First-principles data

| Formula | Space group | Theory | Remark | Result | observed |
|---|---|---|---|---|---|
| LiGaO2 | Pna21 | DFT (r2SCAN) | - | lattice thermal conductivity along a at 300 K by the Boltzmann equation in r2SCAN 21.96 W/(m K); lattice thermal conductivity along b at 300 K by the Boltzmann equation in r2SCAN 20.05 W/(m K); lattice thermal conductivity along c at 300 K by the Boltzmann equation in r2SCAN 23.24 W/(m K); free path beyond which half of the heat is carried at 300 K by the Boltzmann equation in r2SCAN 124.6 nm; mean lattice thermal conductivity with one isotope of each element at 300 K by the Boltzmann equation in r2SCAN 22.19 W/(m K); share of the heat-carrying phonons' scattering that is by four-phonon collisions at 300 K by the Boltzmann equation in r2SCAN 3.7 % | thermal conductivity = 17 W/(m K) (single crystal, 295 K, 3-omega) |
| pyrochlore yttrium pyrogermanate | - | DFT (r2SCAN) | - | lattice thermal conductivity along a at 300 K by the Boltzmann equation in r2SCAN 7.61 W/(m K); lattice thermal conductivity along b at 300 K by the Boltzmann equation in r2SCAN 7.61 W/(m K); lattice thermal conductivity along c at 300 K by the Boltzmann equation in r2SCAN 7.61 W/(m K); free path beyond which half of the heat is carried at 300 K by the Boltzmann equation in r2SCAN 64.5 nm; mean lattice thermal conductivity with one isotope of each element at 300 K by the Boltzmann equation in r2SCAN 7.64 W/(m K); share of the heat-carrying phonons' scattering that is by four-phonon collisions at 300 K by the Boltzmann equation in r2SCAN 7.9 % | - |
| YScSe₃ | Cmcm, No. 63 | r²SCAN+rVV10 | - | lattice thermal conductivity along a at 300 K by the Boltzmann equation in r2SCAN 3.54 W/(m K); lattice thermal conductivity along b at 300 K by the Boltzmann equation in r2SCAN 1.85 W/(m K); lattice thermal conductivity along c at 300 K by the Boltzmann equation in r2SCAN 1.90 W/(m K); free path beyond which half of the heat is carried at 300 K by the Boltzmann equation in r2SCAN 6.5 nm; mean lattice thermal conductivity with one isotope of each element at 300 K by the Boltzmann equation in r2SCAN 2.47 W/(m K); share of the heat-carrying phonons' scattering that is by four-phonon collisions at 300 K by the Boltzmann equation in r2SCAN 13.5 % | - |
| cadmium diarsenide (CdAs₂) | I4₁22, No. 98 | DFT (r2SCAN) | - | lattice thermal conductivity along a at 300 K by the Boltzmann equation in r2SCAN 2.66 W/(m K); lattice thermal conductivity along b at 300 K by the Boltzmann equation in r2SCAN 2.66 W/(m K); lattice thermal conductivity along c at 300 K by the Boltzmann equation in r2SCAN 4.97 W/(m K); free path beyond which half of the heat is carried at 300 K by the Boltzmann equation in r2SCAN 61.1 nm; mean lattice thermal conductivity with one isotope of each element at 300 K by the Boltzmann equation in r2SCAN 3.45 W/(m K); share of the heat-carrying phonons' scattering that is by four-phonon collisions at 300 K by the Boltzmann equation in r2SCAN 9.6 % | - |
| Pb₂Bi₂O₂S₃ | C2/m, No. 12 | r²SCAN+rVV10 | - | lattice thermal conductivity along a at 300 K by the Boltzmann equation in r2SCAN 0.87 W/(m K); lattice thermal conductivity along b at 300 K by the Boltzmann equation in r2SCAN 2.88 W/(m K); lattice thermal conductivity along c at 300 K by the Boltzmann equation in r2SCAN 1.15 W/(m K); free path beyond which half of the heat is carried at 300 K by the Boltzmann equation in r2SCAN 14.4 nm; mean lattice thermal conductivity with one isotope of each element at 300 K by the Boltzmann equation in r2SCAN 1.69 W/(m K); share of the heat-carrying phonons' scattering that is by four-phonon collisions at 300 K by the Boltzmann equation in r2SCAN 9.6 % | - |
| CsLiZnO₂ | I4̄m2, No. 119 | r²SCAN+rVV10 | - | lattice thermal conductivity along a at 300 K by the Boltzmann equation in r2SCAN 7.99 W/(m K); lattice thermal conductivity along b at 300 K by the Boltzmann equation in r2SCAN 7.99 W/(m K); lattice thermal conductivity along c at 300 K by the Boltzmann equation in r2SCAN 2.23 W/(m K); free path beyond which half of the heat is carried at 300 K by the Boltzmann equation in r2SCAN 13.1 nm; mean lattice thermal conductivity with one isotope of each element at 300 K by the Boltzmann equation in r2SCAN 6.16 W/(m K); share of the heat-carrying phonons' scattering that is by four-phonon collisions at 300 K by the Boltzmann equation in r2SCAN 15.2 % | - |
| LiMg2InTe4 | I-42m | r²SCAN+rVV10 | - | lattice thermal conductivity along a at 300 K by the Boltzmann equation in r2SCAN 5.49 W/(m K); lattice thermal conductivity along b at 300 K by the Boltzmann equation in r2SCAN 5.49 W/(m K); lattice thermal conductivity along c at 300 K by the Boltzmann equation in r2SCAN 6.67 W/(m K); free path beyond which half of the heat is carried at 300 K by the Boltzmann equation in r2SCAN 155.8 nm; mean lattice thermal conductivity with one isotope of each element at 300 K by the Boltzmann equation in r2SCAN 6.00 W/(m K); share of the heat-carrying phonons' scattering that is by four-phonon collisions at 300 K by the Boltzmann equation in r2SCAN 20.1 % | - |
| Ti3SiO8 | P-43m | DFT (r2SCAN) | - | lattice thermal conductivity along a at 300 K by the Boltzmann equation in r2SCAN 3.75 W/(m K); lattice thermal conductivity along b at 300 K by the Boltzmann equation in r2SCAN 3.75 W/(m K); lattice thermal conductivity along c at 300 K by the Boltzmann equation in r2SCAN 3.75 W/(m K); free path beyond which half of the heat is carried at 300 K by the Boltzmann equation in r2SCAN 2.8 nm; mean lattice thermal conductivity with one isotope of each element at 300 K by the Boltzmann equation in r2SCAN 3.75 W/(m K); share of the heat-carrying phonons' scattering that is by four-phonon collisions at 300 K by the Boltzmann equation in r2SCAN 11.4 % | - |
| ordered CuIn₀.₅Ga₀.₅S₂ | I4̄, No. 82 | DFT (r2SCAN) | - | lattice thermal conductivity along a at 300 K by the Boltzmann equation in r2SCAN 8.08 W/(m K); lattice thermal conductivity along b at 300 K by the Boltzmann equation in r2SCAN 8.08 W/(m K); lattice thermal conductivity along c at 300 K by the Boltzmann equation in r2SCAN 7.57 W/(m K); free path beyond which half of the heat is carried at 300 K by the Boltzmann equation in r2SCAN 163.0 nm; mean lattice thermal conductivity with one isotope of each element at 300 K by the Boltzmann equation in r2SCAN 7.94 W/(m K); share of the heat-carrying phonons' scattering that is by four-phonon collisions at 300 K by the Boltzmann equation in r2SCAN 14.4 % | - |
| A-lanthana | - | DFT (r2SCAN) | - | lattice thermal conductivity along a at 300 K by the Boltzmann equation in r2SCAN 4.07 W/(m K); lattice thermal conductivity along b at 300 K by the Boltzmann equation in r2SCAN 4.07 W/(m K); lattice thermal conductivity along c at 300 K by the Boltzmann equation in r2SCAN 3.97 W/(m K); free path beyond which half of the heat is carried at 300 K by the Boltzmann equation in r2SCAN 11.7 nm; mean lattice thermal conductivity with one isotope of each element at 300 K by the Boltzmann equation in r2SCAN 4.03 W/(m K); share of the heat-carrying phonons' scattering that is by four-phonon collisions at 300 K by the Boltzmann equation in r2SCAN 16.0 % | - |
| Mg5SeS4 | I4/mmm | r²SCAN+rVV10 | - | lattice thermal conductivity along a at 300 K by the Boltzmann equation in r2SCAN 9.73 W/(m K); lattice thermal conductivity along b at 300 K by the Boltzmann equation in r2SCAN 9.73 W/(m K); lattice thermal conductivity along c at 300 K by the Boltzmann equation in r2SCAN 6.25 W/(m K); free path beyond which half of the heat is carried at 300 K by the Boltzmann equation in r2SCAN 33.3 nm; mean lattice thermal conductivity with one isotope of each element at 300 K by the Boltzmann equation in r2SCAN 8.79 W/(m K); share of the heat-carrying phonons' scattering that is by four-phonon collisions at 300 K by the Boltzmann equation in r2SCAN 12.9 % | - |
| AgMgInSe₃ | Cm, No. 8 | DFT (r2SCAN) | - | lattice thermal conductivity along a at 300 K by the Boltzmann equation in r2SCAN 1.32 W/(m K); lattice thermal conductivity along b at 300 K by the Boltzmann equation in r2SCAN 1.79 W/(m K); lattice thermal conductivity along c at 300 K by the Boltzmann equation in r2SCAN 1.25 W/(m K); free path beyond which half of the heat is carried at 300 K by the Boltzmann equation in r2SCAN 39.7 nm; mean lattice thermal conductivity with one isotope of each element at 300 K by the Boltzmann equation in r2SCAN 1.47 W/(m K); share of the heat-carrying phonons' scattering that is by four-phonon collisions at 300 K by the Boltzmann equation in r2SCAN 34.3 % | - |
| Sn2Te3 | R-3m | r²SCAN+rVV10 | without scattering by electrons; metallic, and in good metals electrons carry most of the heat; the lattice part leaves out scattering by electrons, so may be too high | lattice thermal conductivity along a at 300 K by the Boltzmann equation in r2SCAN 2.29 W/(m K); lattice thermal conductivity along b at 300 K by the Boltzmann equation in r2SCAN 2.29 W/(m K); lattice thermal conductivity along c at 300 K by the Boltzmann equation in r2SCAN 0.78 W/(m K); mean lattice thermal conductivity with one isotope of each element at 300 K by the Boltzmann equation in r2SCAN 1.81 W/(m K); lattice thermal conductivity in its best direction at 300 K by the Boltzmann equation in r2SCAN 2.29 W/(m K) | - |
| Ca₃As₂P | P6̄2m, No. 189 | r²SCAN+rVV10 | - | lattice thermal conductivity along a at 300 K by the Boltzmann equation in r2SCAN 4.51 W/(m K); lattice thermal conductivity along b at 300 K by the Boltzmann equation in r2SCAN 4.51 W/(m K); lattice thermal conductivity along c at 300 K by the Boltzmann equation in r2SCAN 5.29 W/(m K); free path beyond which half of the heat is carried at 300 K by the Boltzmann equation in r2SCAN 43.4 nm; mean lattice thermal conductivity with one isotope of each element at 300 K by the Boltzmann equation in r2SCAN 4.80 W/(m K); share of the heat-carrying phonons' scattering that is by four-phonon collisions at 300 K by the Boltzmann equation in r2SCAN 4.6 % | - |
| Mg₂GaAsN₄ | Pmn2₁, No. 31 | DFT (r2SCAN) | - | lattice thermal conductivity along a at 300 K by the Boltzmann equation in r2SCAN 66.68 W/(m K); lattice thermal conductivity along b at 300 K by the Boltzmann equation in r2SCAN 45.60 W/(m K); lattice thermal conductivity along c at 300 K by the Boltzmann equation in r2SCAN 65.06 W/(m K); free path beyond which half of the heat is carried at 300 K by the Boltzmann equation in r2SCAN 283.5 nm; mean lattice thermal conductivity with one isotope of each element at 300 K by the Boltzmann equation in r2SCAN 61.25 W/(m K); share of the heat-carrying phonons' scattering that is by four-phonon collisions at 300 K by the Boltzmann equation in r2SCAN 2.1 % | - |
| MgBe₂Se₃ | Cc, No. 9 | r²SCAN+rVV10 | - | lattice thermal conductivity along a at 300 K by the Boltzmann equation in r2SCAN 20.25 W/(m K); lattice thermal conductivity along b at 300 K by the Boltzmann equation in r2SCAN 18.92 W/(m K); lattice thermal conductivity along c at 300 K by the Boltzmann equation in r2SCAN 19.62 W/(m K); free path beyond which half of the heat is carried at 300 K by the Boltzmann equation in r2SCAN 150.0 nm; mean lattice thermal conductivity with one isotope of each element at 300 K by the Boltzmann equation in r2SCAN 21.80 W/(m K); share of the heat-carrying phonons' scattering that is by four-phonon collisions at 300 K by the Boltzmann equation in r2SCAN 6.7 % | - |